1T-TaS2, biaxial ε_∥ = -1.2%, (0001) plane | HSE06+D3(BJ) (remark: without LO-TO splitting) | ω_max(Γ) 410 cm⁻¹ [measured: unstrained TaS2 (2H, P63/mmc): highest zone-centre phonon = 404 cm⁻¹ (single crystal, 300 K, Raman spectroscopy)]
alpha-cristobalite GeO2 (P41212), +0.75% uniaxial strain along [100] | DFT (r2SCAN) (remark: without LO-TO splitting) | ω_max(Γ) 950 cm⁻¹ [measured: unstrained GeO2 (rutile, P42/mnm): highest zone-centre phonon = 870 cm⁻¹ (single crystal, B2g, Raman)]